Computed values

## Ba<sub>2</sub>SbNbTe<sub>6</sub> (P-3m1), at a pressure of 3 GPa
HSE06 hybrid DFT results
calculated bandgap: 0.00 eV

## Pt2NiCd (C2/m)
revTPSS results
calculated bandgap: 0.00 eV

## AlGa2N3 (Cmc21)
DFT (PBEsol) results
calculated bandgap: 2.66 eV
measured: AlGa2N3 (alloy, P63mc): band gap 4.09 eV (film, photoluminescence peak)

## SrCaRu<sub>2</sub>O<sub>6</sub> (I-42m), (001) biaxial strain, ε = +0.5%
DFT (PBE) results
calculated bandgap: 0.00 eV

## WMoS<sub>2</sub>Se<sub>2</sub> (Pm)
PBE+D3(BJ) results
calculated bandgap: 0.73 eV
measured: WMoS2Se2 (alloy, P63/mmc): optical gap 1.74 eV (nanostructure, UV-Vis absorbance)

## hexagonal-diamond Ge
HSE06 hybrid DFT results
calculated bandgap: 0.00 eV

## Hf<sub>2</sub>Sn<sub>2</sub>Se<sub>3</sub>S<sub>5</sub> (Cm), applied [010]–[100] shear of +3%
HSE06 hybrid DFT results
remark: doubtful: the step to a band edge, which was taken from another method's bands, may not hold here
calculated bandgap: 0.00 eV

## CdSnO3 (C2/m)
HSE06@PBE results
calculated bandgap: 2.03 eV
measured: CdSnO3 (Pnma): band gap 3.0 eV (powder)

## Sc<sub>2</sub>TaNbO<sub>8</sub> (P2)
r2SCAN meta-GGA results
calculated bandgap: 4.15 eV

## NaAgClBr (R3m), +0.75% biaxial strain in the (0001) plane
RPBE results
calculated bandgap: 2.49 eV

## β-Si<sub>3</sub>N<sub>4</sub>, (0001) biaxial strain, ε = -2.4%
HSE06 hybrid DFT results
calculated bandgap: 5.31 eV
measured: unstrained Si3N4 (amorphous): band gap 5.0 eV (approximate value)

## PbZnSSe (P3m1), at a pressure of 6 GPa
DFT (PBE) results
calculated bandgap: 0.53 eV

## Mo1 S1 Se3 V1 (No. 156)
rVV10 results
calculated bandgap: 0.00 eV

## HfZrO4 (P21/m)
DFT (PBE) results
calculated bandgap: 4.23 eV

## WS3 (Pm-3m), +1.5% biaxial strain in the (001) plane
rSCAN results
calculated bandgap: 0.00 eV

## Mo<sub>2</sub>S<sub>3</sub>Se (P3m1), under uniaxial strain of +1% in the [11-20] direction
GW (G0W0@PBE) results
calculated bandgap: 1.11 eV
measured: Mo2S3Se (alloy, P63/mmc): optical gap 1.79 eV (1 layer, photoluminescence)

## SeS<sub>2</sub> (C2)
PBE+D3(BJ) results
calculated bandgap: 1.34 eV

## 2H-WSe2 (P63/mmc), -3% biaxial strain in the (0001) plane
PBE0@PBE results
calculated bandgap: 1.98 eV
measured: unstrained WSe2 (2H, P63/mmc): band gap 1.2 eV (bulk, indirect)

## Al<sub>2</sub>NP (R3m), under uniaxial strain of +0.5% in the [11-20] direction
revTPSS results
calculated bandgap: 0.00 eV

## Hf<sub>3</sub>SiSe<sub>8</sub> (C2/m)
DFT-LDA results
calculated bandgap: 0.00 eV

## AlB2N3 (C2/m), at 0.5 GPa
HSE06@PBE results
calculated bandgap: 4.44 eV

## Mg<sub>2</sub>SSe (P4/mmm), under uniaxial strain of -1.5% in the [110] direction
DFT (PBEsol) results
calculated bandgap: 2.08 eV

## Ge<sub>5</sub>C<sub>7</sub> (Cm), -2.25% biaxial (010) strain at constant perpendicular cell length
DFT (PBEsol) results
calculated bandgap: 0.00 eV

## La4MgOS6 (P63mc), +3% uniaxial strain along [0001]
PBE0 results
calculated bandgap: 4.51 eV